## DyAuGe (P6$_3$mc)
PBEsol results
volume: 20 Å³/atom
experiment: volume 20.46 Å³/atom (diffraction)

## ScY$_2$Al$_2$N$_5$ (C2/m)
LDA results
volume: 11 Å³/atom

## RuNi$_3$Si$_8$ (P4/mmm)
MACE-MPA-0 (machine-learned potential) results
volume: 14 Å³/atom

## Ge2SiC (P3m1), at 8 GPa
GFN1-xTB (tight binding) results
volume: 17 Å³/atom

## ReO3-type WO$_3$, (001) in-plane biaxial strain of -0.5%
PBE results
volume: 14 Å³/atom
experiment: unstrained WO3 (P21/c): volume 13.24 Å³/atom (diffraction)

## Co$_3$Cu$_4$ (R$\bar{3}$m), (0001) in-plane biaxial strain of +3%
PBEsol results
volume: 11 Å³/atom

## Ge$_2$CO$_6$ (C2), (001) in-plane biaxial strain of -0.8%
SevenNet-l3i5+D3(BJ) (machine-learned potential) results
volume: 11 Å³/atom

## PdAuSn$_6$Bi$_2$ (P2)
PET-OMat-S (machine-learned potential) results
volume: 27 Å³/atom

## Pb$_4$SSe$_3$ (Pmm2)
vdW-DF-C09 results
remark: doubtful
volume: 28 Å³/atom

## MoCoAl$_{10}$ (R$\bar{3}$)
LDA results
volume: 15 Å³/atom

## rutile TiO2 (P42/mnm), -2.4% biaxial strain in the (100) plane
PBEsol results
volume: 10 Å³/atom
experiment: unstrained TiO2 (P42/mnm): volume 10.38 Å³/atom (diffraction)

## ZrMoN$_2$ (P$\bar{3}$m1), (11$\bar{2}$0) in-plane biaxial strain of +3%
PET-OMat-S (machine-learned potential) results
volume: 12 Å³/atom

## PdNiGe$_2$ (P2$_1$/m)
SevenNet-l3i5 (machine-learned potential) results
volume: 15 Å³/atom

## KPb$_2$AsF$_2$ (P$\bar{6}$m2), pressurized to 2 GPa
PBEsol results
volume: 22 Å³/atom

## MoSeTe (P$\bar{6}$m2)
optB88-vdW results
volume: 24 Å³/atom

## 4H-SiC (P63mc), -3% biaxial strain in the (0001) plane
PBE results
volume: 10 Å³/atom
experiment: unstrained SiC (R3m): volume 10.36 Å³/atom (diffraction)

## rock-salt LaS (Fm$\bar{3}$m)
PW91 results
volume: 26 Å³/atom
experiment: volume 25.08 Å³/atom (diffraction)

## Ta$_2$NbSi$_6$ (C222)
PET-OMat-S (machine-learned potential) results
volume: 15 Å³/atom

## Si$_2$GeSn (P3m1), (0001) in-plane biaxial strain of -2%
GFN1-xTB (tight binding) results
volume: 24 Å³/atom

## β-Ga2O3 (C2/m), +1% biaxial strain in the (100) plane
PET-OMat-S (machine-learned potential) results
volume: 11 Å³/atom
experiment: unstrained Ga2O3 (C2/m): volume 10.44 Å³/atom (273 K, diffraction)

## WSTe (P-6m2)
PET-MAD-S 1.6+D3(BJ) (machine-learned potential) results
volume: 21 Å³/atom

## LiC (Immm)
PBE results
volume: 12 Å³/atom
experiment: volume 11.99 Å³/atom (diffraction)

## TiNb$_2$TaC$_4$ (P2/m), under uniaxial strain of +3% in the [100] direction
r²SCAN results
volume: 11 Å³/atom

## AlBNAs (P$\bar{6}$m2)
PBEsol+D3 results
volume: 16 Å³/atom

## PtNiCu$_2$ (C2/m), pressurized to 1.5 GPa
PBE results
volume: 13 Å³/atom

## HgI (F$\bar{4}$3m)
rev-vdW-DF2 results
volume: 47 Å³/atom
experiment: HgI (I4/mmm): volume 34.92 Å³/atom (150 K, diffraction)

## WV$_3$Si$_2$Ge$_2$ (Pm)
r²SCAN results
volume: 14 Å³/atom

## Sc$_2$GaAl$_2$Sb$_5$ (Imm2)
SevenNet-0 (machine-learned potential) results
volume: 32 Å³/atom

## VSiC2 (P3m1)
MACE-MPA-0 (machine-learned potential) results
volume: 11 Å³/atom

## GaAlN$_2$ (P4/mmm), under uniaxial strain of -2% in the [001] direction
LDA results
volume: 9 Å³/atom

## CdZnTiSe4 (I-4), +1.5% biaxial strain in the (001) plane
PBEsol results
volume: 25 Å³/atom

## KLaFeTaO$_6$ (F$\bar{4}$3m)
PBE results
remark: doubtful
volume: 12 Å³/atom